DFT results

compound & symmetry & case & method & remark & calculated band gap E$_{g}$ [eV] & experimental value \\
\hline
Au2AgPd & P-6m2 & (11-20) surface, 5.8 Å film & r2SCAN meta-GGA & - & 0.00 & - \\
LiFe2ZnAs2 & Pmma & (110) surface, 5.8 Å film & rVV10 & doubtful & 0.00 & - \\
PtFe & - & (110) slab, ~8 Å thick & WC & - & 0.00 & - \\
SnBiSbS4 & R3m & sheet, 1 layer & PBE0@PBE & - & 1.59 & - \\
Al$_2$GaInN$_4$(010) surface & No. 8 & t$_{film}$ = 4.9 Å & PBE0@PBE & - & 2.83 & - \\
HfZrCl$_{8}$ & P2 & - & PBE+D3(BJ) & - & 3.57 & - \\
HfTa$_{2}$MoW$_{2}$C$_{6}$ & Pm & - & LDA (VWN) & - & 0.00 & - \\
Pd & - & (001) film, about 14 Å thick, with Cu for the outermost Pd & GGA-PBE & - & 0.00 & - \\
SnSi2Ge3 & I-4m2 & - & PBE0@PBE & - & 1.38 & - \\
Li$_{2}$HfO$_{3}$ & C2/m & (100) surface plane, film thickness 4.7 Å & rVV10 & - & 4.23 & - \\
CaC2-II & C2/c & (010) surface, 6.1 Å film & PBE0@PBE & - & 4.09 & - \\
NiSnBr6 & R3 & sheet, 1 layer & rev-vdW-DF2 & - & 1.13 & - \\
ZnSiS$_{3}$ & Cc & (010) surface plane, film thickness 16.7 Å & HSE06@PBE & - & 2.75 & - \\
TaRu$_{2}$Al & P4/mmm & (110) surface plane, film thickness 8.7 Å & GGA-PBEsol & - & 0.00 & - \\
Sr$_{4}$Hf$_{3}$ZrO$_{12}$ & P4/m & - & DFT-LDA & - & 3.90 & - \\
GeS & R3m & freestanding sheet, 3-layer-thick film & PBE0@PBE & - & 1.95 & GeS (Pnma): band gap = 1.6 eV (nanostructure, 60 layers, absorption edge) \\